1. zinc-blende SZn [F-43m, no. 216]: MACE-MPA-0 (machine-learned potential) volume 20.2 A^3/atom [measured: volume 19.09 Å³/atom (diffraction)]
2. Hf2Zr2C3N [R-3m], -2.4% biaxial strain in the (0001) plane: GGA-PBEsol volume 11.9 A^3/atom
3. GeMg2O2S2 [Cm, no. 8], +2.4% biaxial (001) strain at constant perpendicular cell length: GGA-PBEsol mean nearest-neighbor separation 2.024 Å, minimum first-shell coordination distance d_min of Mg 2.110 Å, maximum first-shell bond length around magnesium 2.597 Å
4. CoPdSn2 [Pnnm, no. 58]: GGA-PBEsol crystal density 9.209 g/cm^3, mean nearest-neighbor separation 2.608 Å, length of lattice vector a 5.344 Å, lattice parameter b 6.922 Å, c lattice constant 3.927 Å, average of the 10 shortest interatomic distances from the Co site 2.901 Å
5. Cu3Ni3Sn2 [Pm, no. 6], under uniaxial strain of -3% in the [001] direction: GGA-PBE density of states within about 0.2 eV of the Fermi energy 0.510 states/eV per atom, strain energy Es 5.999 meV/atom, uniaxial stress σ (positive in tension) -4.923 GPa
6. Cd3Zn2S3Se2 [Cm], +1.5% uniaxial strain along [001]: GGA-PBEsol volume 23.8 A^3/atom
7. Co2LiO2S2 [Cm, no. 8]: GGA-PBEsol length of lattice vector a 10.29 Å, lattice parameter b 6.061 Å, c lattice constant 6.342 Å, crystal density 4.490 g/cm^3, mean nearest-neighbor separation 1.966 Å, conventional unit-cell parameter β 124.3 degrees
8. Fe5Mn2 [R-3m, no. 166]: MEAM (force field) single-crystal elastic constant C44 33.28 GPa, Poisson's ratio νH in the Hill approximation 0.382, longitudinal wave speed cL in a polycrystal 5.284 km/s, polycrystalline transverse sound velocity 2.308 km/s, elastic Debye temperature θD 339.2 K
9. Ge4SeSnTe4 [Cm, no. 8]: GGA-PBE direction-averaged hole mass mh (harmonic mean) 0.225 m0
10. Ge5SiSn6 [Cm, no. 8]: r2SCAN+SOC volume 28.5 A^3/atom
11. IrPtSi4Ti2 [Pm, no. 6], +3% (100) biaxial strain: LDA maximum first-shell bond length around titanium 3.177 Å, strain component in the direction normal to (100) -2.584 %
12. CaPSY [P4/mmm, no. 123]: r²SCAN volume 23.0 A^3/atom
13. CaMn2Pb2 [I4/mmm, no. 139], in the ferromagnetic phase: WC net magnetic moment μ 1.51 μB per atom
14. CN2Ti2V [P-3m1, no. 164]: GGA-PBEsol (remark: doubtful) theoretical band gap Eg 0.00 eV
15. BiKO6Ti2 [C2/m, no. 12]: r2SCAN+D3(BJ) formation energy -2.60 eV atom⁻¹
16. CGe5Si4Sn2 [P3m1, no. 156]: PET-OMat-S (machine-learned potential) polycrystalline shear modulus in the Voigt-Reuss-Hill approximation 29.48 GPa, Young's modulus E in the Hill approximation 76.67 GPa, single-crystal elastic constant C11 92.38 GPa, single-crystal elastic constant C12 51.34 GPa, single-crystal elastic constant C13 37.02 GPa, single-crystal elastic constant C33 145.4 GPa
17. NTi [Fm-3m, no. 225], using the HfN cell parameters: LDA B0 119 GPa [measured: unstrained NTi (rock salt (B1), Fm-3m): bulk modulus 288 GPa]
18. YSc2In2N5 [Immm], -2% biaxial strain in the (100) plane: GGA-PBE direction-averaged hole mass mh (harmonic mean) 0.582 m0
19. L12 AuPd3: EAM (force field) polycrystalline shear modulus in the Voigt-Reuss-Hill approximation 41.52 GPa, Young's modulus E in the Hill approximation 115.8 GPa, single-crystal elastic constant C11 213.5 GPa, single-crystal elastic constant C12 166.4 GPa, single-crystal elastic constant C44 60.70 GPa
20. Cl3Co2N3Sc2 [P-6m2, no. 187]: HSEsol (remark: not the ground state) theoretical band gap Eg 0.00 eV
21. Br6Cs2PbZn [Pmm2, no. 25]: GGA-PBE theoretical band gap Eg 1.92 eV
22. CsCl-type AlCo: SCAN density of states within about 0.2 eV of the Fermi energy 0.339 states/eV per atom
23. Li2NbBiO6 [R3], +2% biaxial strain in the (0001) plane: HSE theoretical Eg^dir 0.330 eV
24. Bi2GaTl [P4/mmm, no. 123]: PET-OMat-S (machine-learned potential) formation energy 0.07 eV atom⁻¹